PBE run on trigonal NiPdSi (P31m), neutral missing silicon atom (next to 6 Ni and 3 Pd), 27 atoms per supercell finished: N(E) within ~0.4 eV of EF = 0.466 states/eV per atom
PBE run on trigonal CoGe2(10-10) surface (P-3m1), 13.1 Å thin film finished: surface energy γ = 0.58 J/m^2
PBEsol run on tetragonal AsCaFe2P(100) surface (I4mm), 3.9 Å thin film finished: N(E) within ~0.2 eV of EF = 0.987 states/eV per atom, spin polarization near the Fermi level = -37.37 %, largest on-site spin moment = 1.811 Bohr magnetons
r2SCAN run on monoclinic IrSe2 (C2/m) finished: mean atomic volume = 19.6 A^3/atom [experiment: IrSe2 (Pnma): volume 19.35 Å³/atom (diffraction)]
PBE run on tetragonal IrNi(110) surface (P4/mmm), 11.3 Å thin film finished: mean nearest-neighbour (NN) spacing = 2.563 Å, film thickness measured between the outermost atomic centers = 9.308 Å, minimum nearest-neighbour distance = 2.541 Å
PBEsol run on hexagonal BeNaSb (P63/mmc), gallium on the beryllium site, -1.6% (0001) epitaxial strain, dopant fraction 1/8 finished: calculated E_gap (HOMO-LUMO) = 0.000 eV
PBEsol run on monoclinic GeSi(100) surface (C2/m), hydrogen-terminated film, 12.8 Å thick finished: surface formation energy with respect to the bulk and H2 molecules = 0.248 J/m^2
PBEsol run on tetragonal SeSi2Sr5 (P4/mmm), lanthanum on the strontium site (4-fold site), dopant: La, 20% finished: a = 4.635 Å, unit cell dimension c = 11.54 Å, average bond length at the dopant site (4 nearest neighbors) = 3.278 Å, relative variation of the volume per atom = -4.827 %